Calculated properties

PBE0 run on Mg4GeBr4 (P-43m) finished: calculated E_gap = 2.07 eV
HSE06@PBE run on PbGe3S2Se2 (Imm2) finished: calculated E_gap = 0.60 eV
HSE06@PBE run on ordered Sn0.5Si4.5C (P3) finished: calculated E_gap = 1.21 eV
PBE0@PBE run on ordered MgBr1.5Cl0.5, 2D sheet finished: calculated E_gap = 5.52 eV
PBE0 run on PbGeSSe (Pm), +2.4% (001) biaxial strain finished: calculated E_gap = 1.96 eV
HSE06@PBE run on NaCl-type LiBr finished: calculated E_gap = 6.16 eV [expt.: band gap = 7.6 eV (NaCl structure)]
GW (G₀W₀@PBEsol) run on SnSSe (P3m1), in the ZrSSe lattice finished: calculated E_gap = 1.22 eV [expt.: SnSSe (alloy, P-3m1): band gap = 1.59 eV (nanostructure, diffuse reflectance)]
PBE+D4 run on monoclinic InGaO3 (C2/m), uniaxially strained by -1% along [010] finished: calculated E_gap = 1.50 eV [expt.: unstrained InGaO3 (β-Ga2O3 type, C2/m): band gap = 3.3 eV (approximate)]
PBE0@PBE run on Na4RuIrO6 (C2) finished: calculated E_gap = 1.58 eV
PBEsol run on ordered GaSe0.75S0.25, 2D sheet finished: calculated E_gap = 2.15 eV
PBEsol run on CuAl (R-3m) finished: calculated E_gap = 0.00 eV [expt.: CuAl (C2/m): band gap = 0 eV (metallic, no gap)]
HSE06@PBE run on CaIrO3-type Ga2O3 (Cmcm) finished: calculated E_gap = 3.03 eV [expt.: Ga2O3 (β, C2/m): band gap = 4.8 eV (298 K)]
PBEsol run on half-Heusler LuPtBi (F-43m) finished: calculated E_gap = 0.00 eV
GLLB-SC run on AlBN2 (Pmm2) finished: calculated E_gap = 4.59 eV
r²SCAN run on SnZrO3 (R3m), +0.5% (0001) biaxial strain finished: calculated E_gap = 3.19 eV
LDA run on Ge2Sc2SeTe4 (Cm) finished: calculated E_gap = 0.44 eV
r²SCAN run on TiTa7Al2C6 (P3m1), -1.5% biaxial strain in the (0001) plane finished: calculated E_gap = 0.00 eV
HSE06@PBE run on RbAgGeF6 (P3m1), uniaxially strained by +0.8% along [0001] finished: calculated E_gap = 5.04 eV
revPBE run on TiZn2 (P63/mmc) finished: calculated E_gap = 0.00 eV
rev-vdW-DF2 run on TiNbN2 (P4/mmm), -0.5% uniaxial strain along [001] finished: calculated E_gap = 0.00 eV
r²SCAN+rVV10 run on LaInBi (I41md) finished: calculated E_gap = 0.00 eV
LDA run on LaNi4Cu (P-6m2), +1% uniaxial strain along [0001] finished: calculated E_gap = 0.00 eV [expt.: unstrained LaNi4Cu (Haucke compound, P6/mmm): band gap = 0 eV (a metal, no gap)]
rev-vdW-DF2 run on YAl2N3 (Immm) finished: calculated E_gap = 1.32 eV
r²SCAN0 run on CaMg3H8 (Immm), at 6 GPa finished: calculated E_gap = 4.65 eV